At the DFT (LDA) level, Mg₂STe in P3m1, #156 (remark: doubtful: it includes the strain energy of another functional's geometry) shows an enthalpy of formation of -1.14 eV per atom.
Measurements on bulk InSb (F-43m) find a band gap of 0.16 eV. At the DFT-PBE level, wurtzite InSb (11-20) in P6₃mc, #186 (11.4-Å-thick slab) shows a theoretical E_gap of 0.93 eV.
According to DFT-PBE, C_F in FLi₂ in P-3m1, #164 (1 in every 9 substituted) has a cell parameter a of 2.991 angstrom, a cell length c of 5.042 angstrom, an average bond length at the dopant site (6 nearest neighbors) of 2.008 angstrom and a ΔV/V (per-atom volumes) of 7.049 %.
At the DFT-PBEsol level, B_C in CSi₅ in Imm2, #44 (20% B-doped) shows a density of states N(E) averaged over approximately E_F ± 0.4 eV of 0.087 states/eV per atom.
As measured, Pd (Fm-3m) has a = 3.89 Å (cubic) and a density of 12.02 g/cm³ (cubic, 293 K). At the DFT-PBE level, face-centered cubic Pd shows a cell parameter a of 3.939 angstrom, a calculated density of 11.57 g/cm3, an average nearest-neighbour interatomic distance of 2.785 angstrom and a shortest interatomic distance of 2.785 angstrom.
At the hybrid DFT (HSE06) level, Pb₆S₅Se in C2/m, #12 shows a theoretical minimum direct band gap of 0.969 eV.
According to DFT (r2SCAN), Nb_Ta in Si₄TaTi₃ in Pmmm, #47 (1 in every 4 substituted) has a density of states N(E) averaged over approximately E_F ± 0.4 eV of 0.547 states/eV per atom.
According to optB88-vdW, an ultrathin sheet of MoPdS₆Ti in Cm, #8 (1-layer-thick film) (remark: doubtful: it includes the strain energy of another functional's geometry) has an enthalpy of formation of -0.82 eV per atom.
According to DFT (r2SCAN), O₄TiV in Pmc2₁, #26 has a magnetic moment of 0.17 μB/atom.
According to DFT (r2SCAN), In_Ge (site 1 of 3) in Ge₃Si in P-6m2, #187 (1 in every 24 substituted) has a substitution energy of 0.84 eV.
At the DFT-PBEsol level, monoclinic GaInO₃ (100) in C2/m, #12 (6.4-Å-thick slab) shows a γ_surf of 0.48 J m-2.
As measured, HfC (Fm-3m) has a work function of 3.47 eV (298 K). According to DFT-PBE, the (001) surface of rock-salt HfC in Fm-3m (14.0 Å film) has a WF of 4.04 eV.